MS-B86bl run on Ni2Co2RuSi10 (No. 160) finished: volume = 13.2 Å³ per atom
HSE06 hybrid DFT run on Na2InGaTe4 (Pmm2) finished: volume = 36.2 Å³ per atom
r2SCAN meta-GGA run on B6As5Sb (No. 8), biaxial ε∥ = +1%, (001) plane finished: volume = 14.7 Å³ per atom
MACE-MPA-0 (machine-learned potential) run on FePbIn2Cl6 (No. 148), ε_[11-20] = -2.4%, uniaxial finished: volume = 29.3 Å³ per atom
PBEsol+D3 run on SnLa2SrO6 (No. 148) finished: volume = 15.4 Å³ per atom
DFT (PBEsol) run on Zn2HgCdTe4 (No. 8), biaxial ε∥ = -0.5%, (001) plane finished: volume = 31.0 Å³ per atom
PET-MAD-S 1.6 (machine-learned potential) run on MoSrS3 (No. 221) finished: volume = 21.3 Å³ per atom
HSE06 hybrid DFT run on ZnCu2GeSe4 (No. 31) finished: volume = 22.1 Å³ per atom; vs expt.: ZnCu2GeSe4 (I-42m): volume = 21.73 Å³/atom (diffraction)